At the r2SCAN+rVV10 level, tetragonal AuTlCl2 [I4/mcm, tetragonal] shows a shear modulus of 7 GPa and a Young's modulus of 18 GPa.
In the lab, CdTl2GeSe4 (I-42m) shows a band gap of 1.52 eV (polycrystal, 300 K, optical absorption). At the GW (G0W0 from r2SCAN) level, tetragonal CdTl2GeSe4 [I-42m, tetragonal] (start: r²SCAN) shows a theoretical band gap of 1.55 eV.
At the HSEsol level, tetragonal Pt2PdS3 [P42/mmc, tetragonal] shows a net magnetic moment of 0.00 μB per atom.
According to r²SCAN, tetragonal OsBa3ON4 [I4/mcm, tetragonal] has a volume of 18.3 Å³ per atom.
At the r2SCAN+rVV10 level, tetragonal FeLiI4 [I-4, tetragonal] shows a net magnetic moment of 0.00 μB per atom.
According to an optimally tuned hybrid, orthorhombic KSi2N3 [Cmc21, orthorhombic] has a theoretical band gap of 5.86 eV.
According to GGA-PBE, TbPd2Ge [Pnma] has a formation energy of -0.91 eV per atom.
According to r²SCAN, cubic ZrKCsF6 [F-43m, cubic] has a net magnetic moment of 0.00 μB per atom.
At the r2SCAN+U level, orthorhombic Tc2MnSrO6 [Pmc21, orthorhombic] shows a density of 6.21 g/cm³ and an energy above competing phases of 48 meV/atom.
At the r²SCAN level, monoclinic VCrS4 [C2/m, monoclinic] (remark: the magnetic order is undecided) shows a net magnetic moment of 0.50 μB per atom.
At the r²SCAN level, ZrCu4In [F-43m] shows a density of 8.75 g/cm³, a cohesive energy of 4.10 eV/atom and a states at Fermi level of 0.53 per eV per atom.
At the DD-r2SCANH with spin-orbit coupling level, orthorhombic Ba2SiO4 [Pnma] shows an excess of the least direct gap over the band gap by DD-r2SCANH of 0.00 eV.
At the r2SCAN+D4 level, tetragonal TaSbO3 [I-4, tetragonal] shows a volume of 15.2 Å³ per atom.
According to r²SCAN, Ba3BeMn2O6 [C2] has a volume of 15.8 Å³ per atom.
At the r2SCAN+D4 level, H2Cl2O5 [Cmc21] shows a formation energy of -0.24 eV per atom.
At the r2SCAN+U level, monoclinic Co3NiAgO8 [C2/m, monoclinic] shows a density of 5.20 g/cm³ and an energy above competing phases of 109 meV/atom.